r²SCAN gives ordered HgSe0.75Te0.25 (P3m1, No. 156) (remark: doubtful: it includes the strain energy of another functional's geometry) an enthalpy of formation of -0.2 eV/atom.

GGA-PBE gives BNbSiZr (R3m, No. 160) an enthalpy of formation of -0.5 eV/atom.

PBEsol+D3 gives Al6As3N2Sb (P3m1, No. 156) an enthalpy of formation of -0.4 eV/atom.

PET-OMat-S (machine-learned potential) gives Fe2PtNi (Cmmm) an enthalpy of formation of -0.1 eV/atom.

GGA-PBEsol predicts that Mg2O6PbZr (Fm-3m, No. 225) has an enthalpy of formation of -1.8 eV/atom.

MACE-MPA-0 (machine-learned potential) gives CaO9Sr2Ta3 (P4/mmm, No. 123) an enthalpy of formation of -3.0 eV/atom.

PET-OMat-S (machine-learned potential) gives As3Ga6InSb4 (R3m, No. 160) an enthalpy of formation of -0.2 eV/atom.

GGA-PBE gives Ge3NiTb (Cmmm, No. 65) an enthalpy of formation of -0.6 eV/atom.

revPBE gives CSi3O8 (P3) (remark: doubtful: it includes the strain energy of another functional's geometry) an enthalpy of formation of -2.1 eV/atom.

GGA-PBEsol gives RuSi4Ti (R-3m, No. 166) an enthalpy of formation of -0.4 eV/atom.

MACE-MPA-0 (machine-learned potential) predicts that AlBiInP (P3m1, No. 156) has an enthalpy of formation of -0.1 eV/atom.

GGA-PBE gives MoO6Re (P21/m, No. 11) an enthalpy of formation of -1.8 eV/atom.

rev-vdW-DF2 gives B5InN6 (P3m1, No. 156) (remark: doubtful: it includes the strain energy of another functional's geometry) an enthalpy of formation of -0.6 eV/atom.

DFT-LDA gives ordered Sc0.5Ga0.5N (P4/mmm, No. 123) an enthalpy of formation of -1.3 eV/atom.

SevenNet-0 (machine-learned potential) predicts that ThIr2 (Fd-3m) has an enthalpy of formation of -0.8 eV/atom. Measurements on ThIr2 (Fd-3m) find a formation enthalpy of -234 kJ/mol (high-temperature direct synthesis calorimetry).

PET-OMat-S (machine-learned potential) predicts that Pt2SSe7Sn2 (P3m1, No. 156) (remark: doubtful: it includes the strain energy of another functional's geometry) has an enthalpy of formation of -0.3 eV/atom.